Computed values

Task: estimate the HSE06+D3(BJ) result for ZrSnS2Se2 [Cm].
Answer: cell volume per atom 23.2 Å³ per atom

Task: estimate the r2SCAN+rVV10 result for monoclinic Sn3NbS2Se6 [P2/m] (under uniaxial strain of -1.5% in the [001] direction).
Answer: distance from sulfur to the furthest atom in its first coordination sphere 2.598 Å and average transverse strain 0.461 %

Q: What does DD-r2SCANH give for CaHfN2O8 [P-3]?
A: The computed energy gap is 6.86 eV.

Task: estimate the r²SCAN result for monoclinic CaSeO3 [P21/c] ((010) in-plane biaxial strain of +1.5%).
Answer: strain energy 1.935 meV atom⁻¹ and mean biaxial stress (tension positive) 1.720 GPa

Task: estimate the r²SCAN result for hexagonal Mg-Co-Sn compound Mg2CoSn [P63/mmc].
Answer: cell volume per atom 18.0 Å³ per atom

Task: estimate the LC-ωPBE result for alpha-SnS ((001) in-plane biaxial strain of -1.6%).
Answer: computed energy gap 5.28 eV
In the lab, unstrained SnS (orthorhombic layered, Pnma) shows a band gap of 1.15 eV (80 K, optical absorption).

Task: estimate the r²SCAN result for hexagonal Sc-Zr-Ni-Al compound ScZrNi4Al2 [P-6m2].
Answer: K0 143 GPa

Task: estimate the r²SCAN result for cubic Gd-Au-Pb compound GdAu2Pb [Fm-3m].
Answer: magnetic moment per atom 1.78 μB/atom

Q: What does SevenNet-l3i5 (machine-learned potential) give for tetragonal Ba-Pd-Sn compound BaPdSn3 [I4mm]?
A: The cell volume per atom is 28.1 Å³ per atom.

Q: What does PBEsol give for monoclinic ordered In0.2Ga0.8N [Cm]?
A: The cell volume per atom is 12.1 Å³ per atom.

Q: What does optB88-vdW give for hexagonal iron silicide (FeSi2) [P6/mmm]?
A: The magnetic moment per atom is 0.81 μB/atom.

Q: What does HSE06 give for monoclinic GeO2 [P21/c]?
A: The computed minimum direct energy gap is 5.423 eV.
Measurements on GeO2 (rutile, P42/mnm) find a band gap of 4.68 eV (10 K, optical absorption).

Q: What does PET-OMat-S (machine-learned potential) give for orthorhombic aluminum bismuth telluride (AlBiTe) [Cmc21] (remark: without LO-TO splitting)?
A: The highest Γ-point phonon frequency is 338 cm⁻¹.

Task: estimate the r²SCAN result for Pt8Cu [I4/mmm].
Answer: near-Fermi-level density of states (DOS, window half-width ≈ 0.2 eV) 1.137 states/eV per atom, shear modulus (VRH average) 79.28 GPa, E_VRH 216.0 GPa, C11 375.5 GPa, C12 184.7 GPa and C13 223.6 GPa

Task: estimate the r²SCAN result for MoReTe4 [P-6m2].
Answer: magnetic moment per atom 0.16 μB/atom

Q: What does PBEsol give for hexagonal manganese iridium germanide (Mn2Ir3Ge) [P63/mmc] (remark: not the ground state)?
A: The transverse acoustic velocity vT in polycrystalline form is 1.684 km/s and the Debye temperature from elastic constants is 230.0 K.

Task: estimate the PET-OMat-S (machine-learned potential) result for SrCaNI [R-3m].
Answer: shear modulus (VRH average) 26.84 GPa, E_VRH 67.21 GPa, C11 90.22 GPa, C12 32.27 GPa, C13 19.87 GPa and C33 83.60 GPa

Task: estimate the PBEsol result for hexagonal zirconium nickel silicide (ZrNiSi) [P63mc] (cell parameters taken from ZrPdSi).
Answer: near-Fermi-level density of states (DOS, window half-width ≈ 0.2 eV) 0.270 states/eV per atom

Task: estimate the SOGGA11 result for monoclinic Ta-W compound Ta4W5 [C2/m] (cell parameters taken from V4W5).
Answer: computed energy gap 0.00 eV

Q: What does r2SCAN+D3(BJ) give for triclinic C5H4N2O3S2 [P-1] (at 0.5 gigapascals)?
A: The ρ_calc is 2.018 g cm⁻³, the nearest-neighbor distance averaged over all atoms is 1.232 Å, the shortest S–neighbor distance in the first coordination shell is 1.732 Å, the distance from sulfur to the furthest atom in its first coordination sphere is 1.757 Å and the volumetric change is -2.599 %.

Task: estimate the PET-MAD-S 1.6 (machine-learned potential) result for orthorhombic zirconium vanadium tungsten nitride (ZrV2WN2) [Pmma].
Answer: cell volume per atom 11.8 Å³ per atom

Task: estimate the r²SCAN result for cubic Co-W compound CoW [Pm-3m] (remark: not the ground state; doubtful).
Answer: cell volume per atom 13.5 Å³ per atom

Task: estimate the SevenNet-0 (machine-learned potential) result for pyrite-type PbO2 (under uniaxial strain of +2% in the [111] direction).
Answer: strain energy 2.281 meV atom⁻¹ and uniaxial stress σ (positive in tension) 2.667 GPa

Task: estimate the HISS result for tetragonal Hf-Ga compound Hf3Ga2 [P4/mbm] ((001) in-plane biaxial strain of +1%).
Answer: cell volume per atom 19.2 Å³ per atom

Task: estimate the r²SCAN result for B6P2AsSb3 [P3m1].
Answer: cell volume per atom 15.2 Å³ per atom

Q: What does r2SCAN+rVV10+SOC give for Pt3ZnSb2 [Cmcm] (remark: doubtful: it includes the strain energy of another functional's geometry)?
A: The formation energy per atom is -0.40 eV/atom.

Q: What does HSE06 give for cubic cesium potassium yttrium bromide (Cs2KYBr6) [Fm-3m]?
A: The lattice constant a is 11.86 Å, the ρ_calc is 3.475 g cm⁻³, the nearest-neighbor distance averaged over all atoms is 3.099 Å, the shortest K–neighbor distance in the first coordination shell is 3.153 Å and the distance from potassium to the furthest atom in its first coordination sphere is 3.153 Å.

Task: estimate the LAK result for hexagonal gold bismuth oxide (AuBiO2) [P63/mmc] (remark: doubtful: it includes the strain energy of another functional's geometry).
Answer: formation energy per atom -0.91 eV/atom

Task: estimate the PET-MAD-S 1.6 (machine-learned potential) result for tetragonal Mg-Zr-Zn compound MgZrZn [P4/nmm] (remark: doubtful: it relaxed to a cell whose proportions differ from the given one's by over 8%).
Answer: C44 57.70 GPa, Poisson's ratio (Voigt–Reuss–Hill average) 0.284, vL (polycrystal) 4.589 km/s, transverse acoustic velocity vT in polycrystalline form 2.520 km/s and Debye temperature from elastic constants 309.9 K

Q: What does PBEsol give for triclinic AuKSe2O8 [P-1] (cell parameters taken from KAuS2O8)?
A: The nearest-neighbor distance averaged over all atoms is 1.786 Å and the mean distance between the selenium site and the 4 closest atoms is 1.679 Å.

Task: estimate the r2SCAN+D3(BJ) result for β-GaS [P63/mmc] (shear strain of +6.75% between the [11-20] and [1-100] directions).
Answer: hole conductivity effective mass (directional harmonic mean) 0.477 m_e, strain energy 13.91 meV atom⁻¹ and shear stress 3.081 GPa

Task: estimate the PBEsol result for MgZn5Se6 [R32].
Answer: strong-absorption edge at α = 10 × 10⁴ cm⁻¹ 2.388 eV, reflectivity at 589 nm 28.02 %, index of refraction at 589 nm 3.227, imaginary refractive index (589 nm) 0.256, index of refraction at 193 nm 1.925 and imaginary refractive index (193 nm) 2.033